DFT results

GFN1-xTB (tight binding) run on ordered Sn₀.₅₆₂₅Si₀.₄₃₇₅ (#156), ε_biax = -1.5% in the (0001) plane finished: V/N = 27.6 Å³ per atom
HSE06 run on HfGeN2O (Cc), -1% biaxial strain in the (001) plane finished: V/N = 16.8 Å³ per atom
r2SCAN run on Sr₃Zn₆Al₃PbGe₂ (#42) finished: V/N = 21.4 Å³ per atom
HSE06 run on ordered NaInS₁.₅Te₀.₅ (#5) finished: V/N = 29.0 Å³ per atom
PBEsol run on Ta₄IrCu₃ (#47), uniaxial strain ∥ [010]: +0.75% finished: V/N = 14.8 Å³ per atom
WC run on Mg₂Pb₃S₃Se₂ (#166) finished: V/N = 23.5 Å³ per atom
PET-MAD-S 1.6 (machine-learned potential) run on CuAu₃Ag₂In₄Sn₂ (#5) finished: V/N = 22.2 Å³ per atom
r2SCAN run on Ba₂MnB₂O₆ (#12), AFM, alternating (010) planes finished: V/N = 12.9 Å³ per atom
r2SCAN run on CoFeBi2O8 (Cmmm) finished: V/N = 11.6 Å³ per atom
PET-OMat-S (machine-learned potential) run on YLu₅Ru₄Ni₂ (#139) finished: V/N = 18.5 Å³ per atom
GFN1-xTB (tight binding) run on C2Si3 (Imma), at 4.5 GPa (remark: doubtful: it relaxed to a cell whose proportions differ from the given one's by over 8%) finished: V/N = 13.2 Å³ per atom
vdW-DF3-opt2 run on Kr (P63/mmc) finished: V/N = 44.1 Å³ per atom
EAM (force field) run on Mo3Au (Pm-3n) finished: V/N = 16.6 Å³ per atom
MACE-MPA-0 (machine-learned potential) run on Sr₂RuAlO₆ (#225), ε_biax = +2% in the (001) plane (remark: not the ground state) finished: V/N = 12.1 Å³ per atom
vdW-DF3-opt2 run on Rb₂CaMgBi₂ (#115) finished: V/N = 38.1 Å³ per atom
rVV10 run on C₂H₈FN₄O₄P (#9), pressurized to 4.5 GPa (remark: doubtful: the cell isn't fully relaxed) finished: V/N = 7.9 Å³ per atom; vs experimental value: C2H8FN4O4P (Cc) at ambient pressure: volume 9.40 Å³/atom (120 K, diffraction)
r2SCAN run on Hf2Zr2CN3 (P3m1), +1.5% biaxial strain in the (0001) plane finished: V/N = 12.3 Å³ per atom
PBEsol run on AuCuO (Cmcm) finished: V/N = 15.0 Å³ per atom
r2SCAN run on PdGa (#221) finished: V/N = 14.6 Å³ per atom; vs experimental value: PdGa (P213): volume 14.68 Å³/atom (295 K, diffraction)
HSE06 run on MgAl₂O₄ (#160), uniaxial strain ∥ [11-20]: -1.2% finished: V/N = 9.3 Å³ per atom; vs experimental value: unstrained MgAl2O4 (Fd-3m): volume 9.87 Å³/atom (diffraction)
r2SCANh run on MgZrTe2 (P63/mmc) finished: V/N = 25.1 Å³ per atom
MACE-MPA-0 (machine-learned potential) run on CrPd2Zn6 (C2/m) finished: V/N = 14.7 Å³ per atom
PBEsol run on Ta₂GaC MAX phase finished: V/N = 14.0 Å³ per atom
PBEsol run on Pt₂CoNiAl₄ (#99) finished: V/N = 12.9 Å³ per atom
r2SCAN run on TiTa₅NiPt (#25) finished: V/N = 16.5 Å³ per atom
HSE06 run on FeAu2Ag6 (C2/m) finished: V/N = 17.3 Å³ per atom
r2SCAN run on Mg₇Pb (#187) finished: V/N = 23.0 Å³ per atom
GFN1-xTB (tight binding) run on MoCoNi2Si5 (Imm2) finished: V/N = 15.5 Å³ per atom
r2SCAN run on ordered H₃In₀.₅Ga₀.₅NF₃ (#8), ε_biax = -2% in the (001) plane finished: V/N = 9.6 Å³ per atom
MACE-MPA-0 (machine-learned potential) run on HfTa₂Mn₃ (#139), ordered I4/mmm structure with 67% unlike-atom pairs finished: V/N = 14.7 Å³ per atom
MACE-MPA-0 (machine-learned potential) run on SrYMg₄Pt₂ (#38), uniaxial strain ∥ [100]: +1% finished: V/N = 23.3 Å³ per atom
PBEsol run on KCdCrBr₆ (#149), ε_biax = +1% in the (0001) plane finished: V/N = 32.2 Å³ per atom